Compound; Space group; Method; Result; experiment
zinc tetracyanoplatinate; I-4m2; hybrid DFT (HSE06); calculated least direct gap 3.79 eV; -
PbGa2S4; Cccm; DFT (r2SCAN); calculated least direct gap 3.03 eV; PbGa2S4 (Fddd): smallest direct gap = 2.91 eV (300 K, optical absorption)
NaLiPb2Te3; R3m; hybrid DFT (HSE06); calculated least direct gap 1.90 eV; -
RaBa3Ta2O9; P-3c1; hybrid DFT (HSE06); calculated least direct gap 5.05 eV; -
Tl2PtBr4; P4/mmm; hybrid DFT (HSE06); calculated least direct gap 2.63 eV; -
YScBrCl2; C2/m; hybrid DFT (HSE06); calculated least direct gap 1.29 eV; -
NaBrCl2; R-3m; DFT (r2SCAN); calculated least direct gap 2.32 eV; -
Li2HgI4; P-4m2; hybrid DFT (HSE06); "calculated least direct gap 2.73 eV; density 4.13 g/cm³; energy above competing phases 23 meV/atom"; -
Na2Ta2O5F2; I41md; hybrid DFT (HSE06); "calculated least direct gap 5.55 eV; calculated band gap with spin-orbit coupling 5.18 eV"; -
lutetium oxychloride; R-3m; hybrid DFT (HSE06); calculated least direct gap 6.37 eV; -
KGe2H; P3m1; hybrid DFT (HSE06); calculated least direct gap 1.25 eV; -
Na2PtBr4; P4/mmm; hybrid DFT (HSE06); calculated least direct gap 2.47 eV; -